Calculations on Pb3Si5 (space group Pmm2, No. 25) (under biaxial strain of +2% in the (001) plane) with DFT-r2SCAN yield a longest distance from Si to its first shell of neighbours of 2.681 Å and a strain normal to the (001) plane of -1.985 %.
Calculations on MgMn4O5 (space group P3m1) with PBE+U yield a formation energy of -2.15 eV per atom.
Calculations on HfGeTi2O8 (space group Pmm2, No. 25) with PBE+D3(BJ) yield a lattice constant a of 3.094 Å, a lattice constant b of 3.721 Å, a lattice constant c of 11.79 Å, a density of 5.810 g/cm³, a mean distance to the nearest neighbour of 1.898 Å and a shortest distance from Hf to its first shell of neighbours of 1.927 Å.
Calculations on TiAgAl2 (space group R3m, No. 160) (fixed TiCuAl2 cell) with DFT-PBE (remark: doubtful) yield a Drude plasma energy (along c) of 2.420 eV.
With DFT-PBEsol, we obtain for Li2CuSb (space group F-43m) a lattice constant a of 6.254 Å, a density of 5.408 g/cm³, a mean distance to the nearest neighbour of 2.708 Å, a shortest distance from Li to its first shell of neighbours of 2.708 Å and a longest distance from Li to its first shell of neighbours of 2.708 Å.
With SevenNet-0 (machine-learned potential), we obtain for TaNbSe5 (space group Pm) (remark: without LO-TO splitting) a highest zone-center phonon frequency of 263 cm⁻¹.
With GLLB-SC, we obtain for Zn5S4Se (space group Cm, No. 8) a calculated band gap of 3.21 eV.
Calculations on Ge2BiSbTe5 (space group Cm) (-0.75% biaxial strain in the (001) plane) with PET-MAD-S 1.6 (machine-learned potential) yield an energy relative to the unstrained cell of 2.185 meV/atom and a mean in-plane stress, positive in tension of -0.587 GPa.
With DFT-PBE, we obtain for ilmenite-type MgGeO3 a density of 4.777 g/cm³, a mean distance to the nearest neighbour of 1.920 Å, a lattice constant a of 5.010 Å, a lattice constant c of 13.91 Å and a mean distance from the Ge site to its 6 nearest neighbours of 1.935 Å. As measured, MgGeO3 (R-3) has a density of 4.97 g/cm³ (ilmenite) and a = 4.937, c = 13.741 Å (298 K, X-ray powder diffraction).
Calculations on Ca3MnO4 (space group P4/mmm, No. 123) with DFT-PBEsol (remark: not the ground state) yield a mean electron effective mass of 0.86 electron masses.
With DFT-PBE, we obtain for beta-MnB a net magnetic moment of 0.93 μB per atom. Measurements on it find a saturation moment per atom of 0.96 μB (0 K).
Calculations on SnSi5Ge6 (space group Cm, No. 8) with PET-OMAD-S (machine-learned potential) yield a lowest optical phonon at the zone centre (negative if imaginary) of 46.11 cm⁻¹.